When AlAs [P63/mmc, hexagonal] is calculated with rev-vdW-DF2, the calculated density is 3.115 g/cm3, the mean nearest-neighbor separation is 2.364 Å, the length of lattice vector a is 4.095 Å, the c lattice constant is 7.481 Å and the mean Al-site bond distance (CN = 3) is 2.364 Å. Measurements on AlAs (zincblende, F-43m) find a density of 3.7 g/cm³ (298 K).
When Ga7P4As2Sb [Cm, monoclinic] is calculated with PBEsol, the atomic volume is 21.9 Å3/atom.
When Mo3WNb3 [R3m, rhombohedral] (+3% (0001) biaxial strain, out-of-plane dimension fixed) is calculated with PBEsol, the theoretical VBM–CBM gap is 0.00 eV.
We ran MACE-MPA-0 (machine-learned potential) on CaSrNb2O6 [Pmm2] and found that its atomic volume is 13.5 Å3/atom.
We ran LDA on β-NbRu and found that its mean density of states in a window of roughly ±0.2 eV centred on E_F is 1.459 states/eV per atom and its mean carrier speed at the Fermi energy is 3.344 10⁵ m/s.
We ran r2SCAN on FeSb2 [I4/mcm, tetragonal] (+1% uniaxial strain parallel to [001]) and found that its mean density of states in a window of roughly ±0.2 eV centred on E_F is 0.564 states/eV per atom and its maximum local spin moment is 2.394 μ_B.
We ran LDA on GaS [R-3m, rhombohedral] and found that its atomic volume is 20.9 Å3/atom. When GaS (P63/mmc) is measured, the volume is 21.57 Å³/atom (diffraction).
We ran PBE on spinel CdCr2S4 [Fd-3m] (+1% biaxial strain in the (001) plane, other dimensions held) and found that its maximum local spin moment is 2.741 μ_B, its strain energy is 2.141 meV per atom and its mean in-plane normal stress in the tension-positive convention is 1.714 GPa. As measured, unstrained CdCr2S4 (normal cubic spinel, Fd-3m) has an ordered moment of 3 μB (single crystal, for Cr, 2 K, SQUID magnetometry).
When AgScO3 [Pm-3m, cubic] is calculated with MACE-MPA-0 (machine-learned potential), the shear modulus (VRH average) is 29.03 GPa, the VRH Young's modulus is 81.45 GPa, the elastic constant C11 is 244.8 GPa, the elastic constant C12 is 87.07 GPa, the elastic constant C44 is 12.59 GPa and the ν_VRH is 0.403.
We ran r²SCAN+D3(BJ) on AuI [P42/ncm] and found that its elastic constant C33 is 24.66 GPa, its elastic constant C44 is 9.09 GPa and its ν_VRH is 0.307.
When a sheet of HfZrS4 (+1% uniaxial strain in its plane, at right angles to a shortest lattice vector) is calculated with GLLB-SC, the directionally averaged hole effective mass (harmonic mean) is 0.317 mₑ.
When Hg6S5Se [P3m1, trigonal] is calculated with r²SCAN0, the theoretical VBM–CBM gap is 0.82 eV.
When C15 Ir2Sr is calculated with PW91+SOC, the mean density of states in a window of roughly ±0.2 eV centred on E_F is 1.023 states/eV per atom.
When H2SeO3 [P1, triclinic] (at 6 GPa) is calculated with r²SCAN+D3(BJ), the atomic volume is 8.9 Å3/atom.
We ran PBE on Fe6CoMn [Pmm2, orthorhombic] (at 16 GPa) and found that its theoretical VBM–CBM gap is 0.00 eV.
We ran LDA on α-quartz SiO2 [P3221] (-1% biaxial strain in the (0001) plane) and found that its strain energy is 0.986 meV per atom and its mean in-plane normal stress in the tension-positive convention is -0.876 GPa.